compound & symmetry & theory & result & experiment \\
\hline
hexagonal CuTbGe & P6₃mc, No. 186 & DFT (r2SCAN) & formation energy -0.78 eV per atom & - \\
SrZn2In2 & I4/mmm & DFT (r2SCAN) & absorption of a small sphere in water (400 to 700 nm) 14 μm²/μm³; absorption of a small sphere in water (700 to 1350 nm) 6.9 μm²/μm³ & - \\
Pt7InB2 & C222 & DFT (r2SCAN) & mean Bader charge (Pt) -0.30 e; mean Bader charge (In) 1.14 e; mean Bader charge (B) 0.47 e & - \\
tetragonal AgCeSb₂ & P4/nmm, No. 129 & r2SCAN+rVV10 & electrons per atom (filled shells, Sb 5s) 1.6; band centre from the Fermi level (filled shells, Sb 5s) -9.23 eV; electrons per atom (filled shells, Sb 5p) 3.5; band centre from the Fermi level (filled shells, Sb 5p) -2.58 eV & - \\
TlInAl2Br8 & R-3 & r2SCAN+rVV10 shifted to the HSE06 gap & onset of direct absorption at 1 per μm 4.45 eV; calculated onset above band gap 0.10 eV; onset of direct absorption at 10 per μm 4.63 eV; direct absorption at 589 nm 0.00 per μm; efficiency of an ideal solar cell 0.5 μm thick by direct absorption 0.0 % & - \\
monoclinic U₂AgCs₂S₆ & C2/m, No. 12 & r2SCAN+rVV10 & other spins edge below the valence band top 1.11 eV; other spins edge above the conduction band bottom 0.95 eV & - \\
tetragonal Al₂Ga₂Mg & I4/mmm, No. 139 & DFT (r2SCAN) & mean interband ε2 from 800 to 2500 nm 18 & - \\
monoclinic GaCs₃P₂ & P2₁/c, No. 14 & r2SCAN+rVV10 & volume 37.0 Å³ per atom & volume 37.64 Å³/atom (diffraction) \\